Computed values

With r²SCAN+D3(BJ), we obtain for As substituting for S (site 2 of 4) in NbW3S4Te4 (space group Pm) (1 in 8) a lattice constant a of 5.873 Å, a lattice constant b of 3.402 Å, a lattice constant c of 13.45 Å, a mean distance from the doped site to its 3 nearest neighbours of 2.559 Å and a change in volume per atom of 0.536 %.
With r2SCAN, we obtain for ScPdIn₅ (space group P4/mmm) a lattice constant a of 4.642 Å and a lattice constant c of 7.254 Å.
With r²SCAN+D3(BJ), we obtain for ordered MoVS₁.₅Se₂.₅ (space group Pm) a lattice constant a of 5.650 Å, a lattice constant b of 3.255 Å and a lattice constant c of 12.47 Å.
With r2SCAN, we obtain for Ge5Si4C (space group Imm2) a lattice constant a of 3.761 Å, a lattice constant b of 3.800 Å and a lattice constant c of 26.85 Å.
Calculations on Ti₄Ir₇Si₆ (space group Im3̄m) with PBEsol yield a lattice constant a of 7.850 Å.
With r2SCAN, we obtain for Ga substituting for B in AlB2-type VB2 (space group P6/mmm) (1 in 16) a lattice constant a of 3.051 Å, a lattice constant c of 3.053 Å, a mean distance from the doped site to its 3 nearest neighbours of 1.929 Å and a change in volume per atom of 5.851 %.
With r2SCAN, we obtain for Mg-site Zn (13-fold site) in Mg₄CuIn (space group C2/c) (site fraction 1/16) a lattice constant a of 7.966 Å, a lattice constant b of 12.44 Å, a lattice constant c of 5.225 Å, a mean distance from the doped site to its 13 nearest neighbours of 3.094 Å and a change in volume per atom of -1.371 %.
With r2SCAN, we obtain for Nb₂PtNi (space group P4/mmm) a lattice constant a of 3.886 Å and a lattice constant c of 4.016 Å.
Calculations on MgSc2ZrO (space group P2/m) with r2SCAN yield a lattice constant a of 4.436 Å, a lattice constant b of 4.430 Å and a lattice constant c of 4.566 Å.
Calculations on ordered In₀.₆₂₅Ga₀.₃₇₅Te₀.₁₂₅Se₀.₈₇₅ (space group P3m1) with r²SCAN+D3(BJ) yield a lattice constant a of 3.954 Å and a lattice constant c of 33.58 Å.
With r2SCAN, we obtain for AgCd₂TlS₄ (space group I4̄2m) a lattice constant a of 5.922 Å and a lattice constant c of 11.66 Å.
Calculations on Rh₂Cu₅ (space group P1̄) with r2SCAN yield a lattice constant a of 4.451 Å, a lattice constant b of 6.136 Å and a lattice constant c of 6.751 Å.
With r2SCAN, we obtain for Sc substituting for Ta in ZrTa4 (space group I4/m) (1 in 20) a lattice constant a of 7.566 Å, a lattice constant c of 3.348 Å, a mean distance from the doped site to its 14 nearest neighbours of 3.157 Å and a change in volume per atom of 0.950 %.
Calculations on ordered In₀.₂₅Al₀.₇₅As₀.₇₅Sb₀.₂₅ (space group Amm2) with r2SCAN yield a lattice constant a of 4.175 Å, a lattice constant b of 8.358 Å and a lattice constant c of 11.82 Å.
Calculations on SrRh2P2 (space group I4/mmm) with r2SCAN yield a lattice constant a of 3.927 Å and a lattice constant c of 11.96 Å. Measurements on it find a = 3.937, c = 11.715 Å (single crystal, 297.9 K, single-crystal X-ray diffraction).
With PBEsol, we obtain for Ag substituting for Cu in TbCu4In (space group F-43m) (1 in 16) a lattice constant a of 7.179 Å, a mean distance from the doped site to its 6 nearest neighbours of 2.608 Å and a change in volume per atom of 1.902 %.